First-principles data

At the r²SCAN level, ScZr2TlC2S2 (space group R3m) shows a net moment of 0.0 μB/atom. At the r²SCAN level, WRh (space group P4/mmm, tetragonal) shows an energy of formation of -0.2 eV/atom. At the r²SCAN level, Cu2Nb8O21 (space group C2/m, monoclinic) shows a depth of the self-trapped hole's level of 0.50 eV and a hole self-trapping energy of 0.22 eV. According to HSE06, Gd4Si3O12 (space group R3, rhombohedral) has a theoretical band gap of 6.5 eV. According to r²SCAN, Hf9ZrInGa3C6Sb (space group P3m1, trigonal) has a bulk modulus of 144 GPa. According to r²SCAN, the (021) surface of α-PbO2-type tin dioxide (space group Pbcn, orthorhombic) has a surface energy of 1.6 J/m2. According to PBEsol, Y7Zr8N16 (space group R-3m, rhombohedral) has a shear modulus of 132 GPa and a Young's modulus of 325 GPa. At the r²SCAN level, the (010) surface of MnB13C (space group Ima2, orthorhombic) shows a surface energy of 2.4 J/m2. At the r²SCAN level, the (001) surface of ScGa7N8 (space group Cm, monoclinic) shows a surface energy of 1.7 J/m2. At the PBE0 level, CuTa12Mo11O48 (space group C2, monoclinic) shows a theoretical band gap of 2.0 eV. According to r2SCAN+rVV10, GaGeAsO6 (space group P312, trigonal) has a bulk modulus of 226 GPa. Experiment gives Ta0.5W0.5B (alloy, Cmcm) a bulk modulus of 337 GPa (radial X-ray diffraction in a diamond-anvil cell). According to r²SCAN, TaWB2 (space group Amm2, orthorhombic) has a bulk modulus of 330 GPa. According to HSE06, KAgSe (space group P4/nmm, tetragonal) has a theoretical band gap of 1.4 eV. According to r2SCAN+rVV10, Cs2PtGe2 (space group Cmcm) has a volume of 37 Å³/atom. At the r²SCAN level, the (100) surface of Cu4SiP11 (space group P-4, tetragonal) shows a surface energy of 0.8 J/m2. According to r²SCAN, RhPt5Ge2 (space group I422) has an energy of formation of -0.3 eV/atom. According to r²SCAN, hydrogen in an interstitial position in PrNi4Ru (space group Cmmm, orthorhombic) (remark: 4f moments left out) has a binding energy of one added H atom of 0.05 eV, a volume that one added H atom takes up of 2.9 Å³ and a change of the cell's net moment with one H atom added of -0.41 μB. At the r2SCAN+rVV10 level, a neutral V vacancy in Mg3VS4 (space group R-3m) shows a change of the net moment by a vacancy of 1.9 μB. At the PBEsol level, Ta2ReC2 (space group I4/mmm, tetragonal) shows a net moment of 0.0 μB/atom. According to r²SCAN, Hf9Si8N16 (space group P31m) has a bulk modulus of 173 GPa. At the r2SCAN+U+rVV10 level, the (010) surface of KMoReO7 (space group Cmc21) shows a surface energy of 0.3 J/m2. According to r²SCAN, the (102) surface of CuCd2ZnS4 (space group I-42m) has a work function of 5.9 eV. According to r²SCAN, Sc4V6C9 (space group C2/m, monoclinic) has a shear modulus of 151 GPa and a Young's modulus of 368 GPa. At the B3LYP level, SrCd11Zn11BeO24 (space group P1, triclinic) shows a theoretical band gap of 2.1 eV.